Calculated properties

[r2SCAN, of the electrons alone] rock-salt PbS: birefringence = 0.000, refractive index = 3.789; vs measured: refractive index 4 (at 10600 nm, 298 K)
[r2SCAN+rVV10] Br4 Ca1 I2 Tl4 in P4/mnc: formation energy = -1.20 eV/atom
[r²SCAN] Al3 C3 Mg3 N1 in P3m1: volume = 11.4 Å³/atom
[anisotropic Eliashberg theory in r2SCAN] intermetallic CoCuBe2 in I4/mmm: superconducting temperature by anisotropic Eliashberg theory in r2SCAN = 0.0 K
[the Bethe-Salpeter equation (on r2SCAN's bands)] B1 Be1 F1 O3 Sn1 in P3: binding energy of the lowest singlet exciton by the Bethe-Salpeter equation = 0.906 eV, height of the first bright exciton above the lowest singlet = 0.000 meV, separation of the lowest singlet from the first that isn't dark = 0.000 meV, total oscillator strength of the first bright exciton = 5.97 per nm³, best-polarised oscillator strength of the first bright exciton = 9.0 per nm³, height of the lowest singlet exciton above the lowest triplet = 968.8 meV
[r²SCAN] intermetallic LiPtZnAl in F-43m: volume = 13.8 Å³/atom
[r2SCAN+rVV10] SrMg2Sn2 in P4/nmm: density = 4.49 g/cm³, energy above competing phases = 11 meV/atom, cohesive energy = 3.01 eV/atom, states at Fermi level = 0.22 per eV per atom
[r²SCAN] lithium strontium phosphide LiSrP in P-6m2: volume = 22.5 Å³/atom
[HSE] calcium magnesium nitride CaMg2N2 in P-3m1: calculated least direct gap = 3.28 eV, density = 2.97 g/cm³, energy above competing phases = -46 meV/atom; vs measured: band gap 3.2 eV (trigonal P-3m1, powder, 300 K, diffuse reflectance)
[HSE] Br2 I1 Ir1 in C2/m: calculated least direct gap = 2.36 eV
[HSE] C1 K2 N2 in C2/m: calculated band gap = 4.61 eV
[r2SCAN+rVV10] silver aluminum sulfide AgAlS2 in P-4m2: hole mass in the heaviest direction = 1.85 mₑ, holes' distance to the next band at their edge = 0.00 eV, least vertical distance from the electrons' band to the next, near its edge = 1.14 eV, holes' least distance to the next band, among the states near their edge = 0.00 eV